Compound & Space group & Method & Remark & Electronic density of states near the Fermi level (within about 0.2 eV) [states/eV per atom] & Average band velocity magnitude at E$_{F}$ [10⁵ m/s] & Spin polarization near the Fermi level [%] & Largest local spin magnetic moment μ$_{spin}$ [μ_B] & observed \\
\hline
AuMnSb & F-43m & PBE & not the ground state & 0.479 & 4.461 & -35.37 & 4.161 & ordered moment 4.2 μB (for Mn) \\